Calculated properties

When PbHfO3 (Pbam) is measured, the volume is 14.10 Å³/atom (100 K, diffraction). At the DFT (LDA) level, cubic lead hafnate (space group Pm-3m) shows an average volume per atom of 13.6 Å^3/atom.

In experiments on unstrained TiO2 (I41/amd), the volume is 11.35 Å³/atom (298 K, diffraction). At the rev-vdW-DF2 level, anatase titanium dioxide (-2.25% uniaxial deformation along [001]) shows an average volume per atom of 11.4 Å^3/atom.

According to PET-OMat-S (machine-learned potential), NiCuAl3 (space group P3m1) has a ΔE_f of -0.43 eV atom⁻¹.

According to MACE-MPA-0 (machine-learned potential), C2 Nb1 V1 (space group P-6m2) has a single-crystal elastic constant C44 of 90.74 GPa, a Poisson's ratio (Voigt–Reuss–Hill average) of 0.342, a polycrystalline longitudinal elastic wave velocity v_l of 8.391 km s⁻¹, a transverse elastic wave velocity in the polycrystal of 4.116 km s⁻¹ and a θ_D from the mean sound velocity of 627.6 K.